Simulation summary

wurtzite boron monophosphide(11-20) slab (P6_3mc), film thickness 4.8 Å by LAK → E_vac − E_VBM 6.06 eV
InBiSe3 (R3m), 2D form, thickness of 3 layers by PBE+D3(BJ) (remark: doubtful) → E_vac − E_VBM 5.99 eV
zirconium nitride fluoride(110) slab (F-43m), film thickness 3.6 Å by DFT-HSE06 → E_vac − E_VBM 6.45 eV
SnPbSe2(100) slab (P4/nmm), film thickness 8.7 Å by DFT-PBEsol → E_vac − E_VBM 4.38 eV
beta-trigermanium tetranitride(0001) slab, film thickness 6.2 Å by DFT (LDA) → E_vac − E_VBM 6.30 eV
ordered Sn0.5Si0.5O2(100) slab (Pmn2_1), film thickness 8.9 Å by DFT-PBEsol → E_vac − E_VBM 6.41 eV
GaBAs2 (P3m1), (11-20) surface, 9.3 Å film by DFT-PBE → E_vac − E_VBM 4.90 eV
Lu2S3 (R-3c), (0001) surface, 12.0 Å film by HSE06@PBE → E_vac − E_VBM 7.87 eV
ordered Ge0.5Si0.5O2(010) slab (Cmmm), film thickness 6.1 Å by DFT (LDA) → E_vac − E_VBM 8.26 eV
ordered In0.25Ga0.75Se (Cm), 2D form, layer count 1 by PBE+D3(BJ) (remark: doubtful) → E_vac − E_VBM 5.85 eV
tin(IV) oxide(0001) slab (P3_221), film thickness 10.6 Å by DFT (LDA) → E_vac − E_VBM 7.79 eV; vs observed: SnO2 (rutile, P42/mnm): ionisation energy = 8.5 eV
B8 magnesium telluride(10-10) slab, film thickness 14.5 Å by DFT-HSE06 → E_vac − E_VBM 6.12 eV
tin(II) oxide (Pmn2_1), 2D form, layer count 1 by DFT (LDA) → E_vac − E_VBM 5.66 eV; vs observed: SnO (P4/nmm): ionisation energy = 4.65 eV (film, p-type, measured in air, photoelectron spectroscopy in air)
Zr2N2ClBr (R3m), sheet, 1 layer by PBE+D3(BJ) (remark: doubtful) → E_vac − E_VBM 6.33 eV
B6N3AsP2(10-10) slab (P31m), film thickness 8.7 Å by DFT (LDA) → E_vac − E_VBM 4.70 eV
germanium(110) slab, 10.1 Å film with H-terminated surfaces by DFT-PBE → E_vac − E_VBM 4.36 eV
α-elemental tin(110) slab (Fd-3m), 9.2 Å film with H-terminated surfaces by DFT (LDA) → E_vac − E_VBM 4.51 eV
GeSi2 (P3m1), (11-20) surface, 3.9 Å film, hydrogen-capped by DFT-PBEsol → E_vac − E_VBM 5.01 eV
arsenious sulfide, 2D form by DFT-r2SCAN → E_vac − E_VBM 5.84 eV
galena (PbS) (Fm-3m), (110) surface, 4.2 Å film by SCAN → E_vac − E_VBM 5.07 eV; vs observed: PbS (Fm-3m): ionisation energy = 5 eV (photoemission threshold)
ordered In0.5Al0.5N(11-20) slab (P3m1), film thickness 8.3 Å by DFT-r2SCAN → E_vac − E_VBM 5.44 eV
GaIn4AlSe6, 2D form by DFT-PBEsol (remark: doubtful) → E_vac − E_VBM 5.86 eV
titanium(IV) oxide(010) slab (Pnma), film thickness 3.8 Å by DFT-HSE06 → E_vac − E_VBM 8.91 eV; vs observed: TiO2 (anatase, I41/amd): ionisation energy = 7.3 eV (valence band maximum relative to vacuum)
β-disilver telluride(001) slab, film thickness 15.2 Å by DFT-HSE06 → E_vac − E_VBM 4.51 eV
indium monoantimonide(110) slab, film thickness 11.5 Å by DFT-HSE06 → E_vac − E_VBM 4.88 eV; vs observed: ionisation energy = 4.77 eV (single crystal, (110) face, photoelectric threshold)
tetragonal double perovskite GaSr2SbO6(100) slab, film thickness 11.0 Å by r2SCAN+D3(BJ) → E_vac − E_VBM 6.25 eV
SiS2, sheet by HSEsol → E_vac − E_VBM 7.38 eV
CaKCO3F(11-20) slab (P-6m2), film thickness 5.2 Å by DFT (LDA) → E_vac − E_VBM 5.92 eV
BiSb3S3Te3 (Cm), 2D form, layer count 1 by DFT (LDA) (remark: doubtful) → E_vac − E_VBM 5.13 eV
2H-SiC (P63mc), (11-20) surface, 9.2 Å film, hydrogen-capped by PBE+D3 → E_vac − E_VBM 5.10 eV
indium monophosphide(110) slab, film thickness 12.5 Å by DFT-PBEsol → E_vac − E_VBM 5.19 eV; vs observed: ionisation energy = 5.85 eV ((110) face, photoemission)
Y2Si2O7, (110) film, about 11 Å thick, with S for the outermost O by DFT-PBE → E_vac − E_VBM 6.62 eV